{"formula": "cubic CsNa2As", "sg": "No. 225", "xc": "hybrid DFT (HSE06)", "E_form [eV atom⁻¹]": -0.3}
{"formula": "monoclinic C4S6", "sg": "No. 14", "xc": "SevenNet-0+D3(BJ) (machine-learned potential)", "average volume per atom [Å³/atom]": 18, "experimental value": "volume 19.62 Å³/atom (293 K, diffraction)"}
{"formula": "rhombohedral HfNb4", "sg": "No. 166", "case": "lattice parameters set to TiNb4 values", "xc": "PET-OMAD-S (machine-learned potential)", "softest optical mode frequency at q = 0 (negative if unstable) [cm^-1]": 108.4}
{"formula": "CaLaAuGa", "sg": "F-43m", "xc": "DFT-PBEsol", "remark": "without LO-TO splitting", "top zone-centre optical mode [cm^-1]": 173}